PBEsol run on PbOsF6 (R-3, no. 148) finished: computed band gap = 0.00 eV
PET-OMat-S (machine-learned potential) run on MgHfFe4 (F-43m) finished: lowest optical phonon at the zone centre (negative if imaginary) = 145.3 cm⁻¹
HSE12s run on NiInSn (Ima2, no. 46) finished: computed band gap = 0.00 eV
SevenNet-l3i5 (machine-learned potential) run on Co3Nb2O8 (P-1, no. 2) finished: volume = 11.5 Å³/atom
r2SCAN run on MnP-type tungsten phosphide (Pnma, no. 62), +3% biaxial strain in the (001) plane finished: lowest optical phonon at the zone centre (negative if imaginary) = 120.8 cm⁻¹
HSE12 run on boron nitride (P-6m2, no. 187), at 3 GPa finished: computed smallest direct gap = 6.192 eV; vs lab value: BN (hexagonal (h-BN), P63/mmc): smallest direct gap 6.4 eV (film, 300 K, photocurrent spectroscopy)
HSE06 run on ZrTiPd (P4/nmm), +1.6% biaxial strain in the (001) plane, other dimensions held (remark: without LO-TO splitting) finished: highest zone-center phonon frequency = 286 cm-1
rev-vdW-DF2 run on La4Al4SeS (C2/m) (remark: doubtful: it includes the strain energy of another functional's geometry) finished: formation energy = -1.16 eV/atom
HSE06+D3 run on LaPtI (P-3m1, no. 164), +2.25% biaxial strain in the (0001) plane, other dimensions held finished: mean distance to the nearest neighbour = 3.016 Å, shortest distance from Pt to its first shell of neighbours = 2.702 Å, longest distance from Pt to its first shell of neighbours = 3.008 Å
r2SCAN run on CaSe3 (Pc, no. 7) finished: volume = 26.2 Å³/atom
HSE06 run on NaZnTeH (R-3m, no. 166) finished: computed smallest direct gap = 3.233 eV
r2SCAN run on CaSnS3 (Pnma, no. 62) (remark: without LO-TO splitting) finished: highest zone-center phonon frequency = 331 cm-1
PBEsol run on indium niobate (Cmcm, no. 63) (remark: without LO-TO splitting) finished: highest zone-center phonon frequency = 890 cm-1; vs lab value: InNbO4 (P2/c): highest zone-centre phonon 817 cm⁻¹ (powder, Raman spectroscopy)
PBEsol run on ordered In0.5Al0.5P0.75As0.25 (R3m, no. 160), -1% uniaxial strain along [0001] (remark: doubtful) finished: static dielectric constant = 12.6
rVV10 run on Pb2TeSe4S2 (C2, no. 5) finished: density of states within about 0.2 eV of the Fermi level = 0.506 states/eV per atom
OFR2 run on BaMgC2O6 (R-3) finished: mean electron effective mass = 1.10 m_e